First-principles data

Tl3SBr (C2/m) / r2SCAN+rVV10 / per-atom electron population of the occupied Tl(6s) states 1.8 / DOS-weighted average of E − E_VBM over occupied Tl 6s states -5.10 eV / per-atom electron population of the occupied Tl(6p) states 1.0 / per-atom electron population of the occupied S(3p) states 4.6 / DOS-weighted average of E − E_VBM over occupied S 3p states -2.47 eV / per-atom electron population of the occupied Br(4p) states 5.3
VInCuO5 (P21/c) / r2SCAN+U / V/N 12.4 A^3/atom
PdIrSi2 (Pmc21) / r²SCAN / color coordinate L* 71 / colour parameter a* 4 / b* -5 / C* (CIELAB color) 6
SrBa2Ge12O27 (C2) / r²SCAN / ΔE(VB1–VB2) 0.00 eV
NiAs-type FeN (P63/mmc) / r²SCAN / bulk elastic modulus 84 GPa [measured: bulk modulus = 185 GPa (single crystal, single-crystal synchrotron XRD in a diamond anvil cell)]
Ag2ICl2 (Immm) / r2SCAN+rVV10 / imaginary part of the dielectric constant due to interband transitions at 0.5 eV 1.0 / imaginary part of the dielectric constant due to interband transitions at 0.75 eV 2.1 / imaginary part of the dielectric constant due to interband transitions at 1 eV 5.4 / imaginary part of the dielectric constant due to interband transitions at 1.25 eV 8.4 / imaginary part of the dielectric constant due to interband transitions at 1.5 eV 11 / imaginary part of the dielectric constant due to interband transitions at 2 eV 1.1
VLiCl2F4 (I4/mmm) / HSE / computed bandgap energy 2.29 eV
CoPaUS4 (P-1) / r²SCAN / net spin moment 0.00 μ_B/atom